Ge3SeTe2 (space group #59) by HSE06 → calculated E_g 0.63 eV
Nb4TeS7 (space group P3m1), +2.25% shear strain between [11-20] and [0001] by r²SCAN+D3(BJ) → calculated E_g 0.00 eV
ZnCdS4 (space group P21/c) by HSE06 → calculated E_g 2.44 eV
Ti2Nb2CrN5 (space group R3m) by HSE06 → calculated E_g 0.00 eV
phi-AgIn2 (space group I4/mcm) by r²SCAN+SOC → calculated E_g 0.00 eV [measured: band gap = 0 eV (C16, a metal, no gap)]
C8H6N2S6 (space group #14), at 0.5 GPa by HSE06+D3 → calculated E_g 1.13 eV
aluminum tungsten oxide (Al2W2O7) (space group #12) by HSE03 → calculated E_g 0.00 eV
In3LaAs2 (space group P-3m1) by LDA → calculated E_g 0.00 eV
Pt-Ag compound Pt2Ag3 (space group #166) by MS-B86bl → calculated E_g 0.00 eV
Pb2GeCl6 (space group #12), on the lattice of Pb2GeBr6 by HSE06 → calculated E_g 3.28 eV
Ba4Cu8SnBiAs6 (space group I-42m), on the lattice of Ba4Ag8SnBiAs6 by PBEsol → calculated E_g 0.00 eV
cadmium zinc selenide (Cd5Zn2Se7) (space group #160), +1.5% biaxial strain in the (0001) plane, other dimensions held by HSE06 → calculated E_g 1.54 eV
ordered In0.4Ga0.4Al0.2Sb (space group #119) by HSE06 → calculated E_g 0.72 eV
palladium diselenide (PdSe2) (space group #58), on the lattice of NiSe2 by optB88-vdW → calculated E_g 0.00 eV [measured: unstrained PdSe2 (layered pentagonal, Pbca): band gap = 0.5 eV (optical transmission and reflection)]
NaNbO3 (space group Pm-3m) by evGW0@r²SCAN → calculated E_g 3.07 eV [measured: band gap = 3.29 eV (cubic perovskite)]
TaCu3S3Te (space group #160), -2% uniaxial strain along [1-100] by B3LYP → calculated E_g 2.86 eV